In$_{2}$BP$_{2}$As (I$\bar{4}$m2, #119); PET-OMat-S (machine-learned potential); cell volume per atom: 21.5 Å3/atom
AlInP$_{2}$ (P$\bar{4}$m2, #115); LDA; cell volume per atom: 22.3 Å3/atom
CuPt (Pmmn, #59); GGA-PBEsol; cell volume per atom: 13.4 Å3/atom
BN (F-43m), -1% biaxial strain in the (001) plane; SevenNet-l3i5 (machine-learned potential); cell volume per atom: 5.8 Å3/atom; vs measured: unstrained BN (F-43m): volume 5.91 Å³/atom (diffraction)
ceria (CeO2) (Fm-3m), +1% biaxial strain in the (001) plane; GGA-PBEsol; cell volume per atom: 13.3 Å3/atom; vs measured: unstrained CeO2 (Fm-3m): volume 13.18 Å³/atom (298 K, diffraction)
wurtzite InN (P63mc); GGA-PBE; cell volume per atom: 16.3 Å3/atom; vs measured: volume 15.39 Å³/atom (diffraction)
w-AlN, -0.75% uniaxial strain along [11-20]; GGA-PBEsol; cell volume per atom: 10.4 Å3/atom; vs measured: unstrained AlN (P63mc): volume 10.43 Å³/atom (diffraction)
SnN$_{3}$ (R$\bar{3}$m, #166); PET-OMAD-S (machine-learned potential); cell volume per atom: 10.7 Å3/atom
Ag (Fm$\bar{3}$m, #225); WC; cell volume per atom: 16.9 Å3/atom; vs measured: volume 17.06 Å³/atom (diffraction)
Al2PAs (P3m1), +1.2% biaxial strain in the (0001) plane; LDA; cell volume per atom: 21.6 Å3/atom
BiAg$_{2}$Mg$_{2}$Sb (P$\bar{4}$m2, #115); GGA-PBEsol; cell volume per atom: 23.4 Å3/atom
ScHfN$_{2}$ (P4/mmm, #123), 1 + 1 superlattice; r²SCAN; cell volume per atom: 11.4 Å3/atom
TiRuAgAl (I-4m2); GGA-PBEsol; cell volume per atom: 14.8 Å3/atom
cubic GaAs, +3% biaxial strain in the (111) plane; PET-OMat-S (machine-learned potential); cell volume per atom: 25.0 Å3/atom; vs measured: unstrained GaAs (F-43m): volume 22.59 Å³/atom (diffraction)
Al$_{2}$CuIr (P4/mmm, #123); GGA-PBEsol; cell volume per atom: 13.1 Å3/atom
Ba (Im$\bar{3}$m, #229), +1.2% uniaxial strain along [111]; optB86b-vdW; cell volume per atom: 59.0 Å3/atom; vs measured: unstrained Ba (Im-3m): volume 62.50 Å³/atom (5 K, diffraction)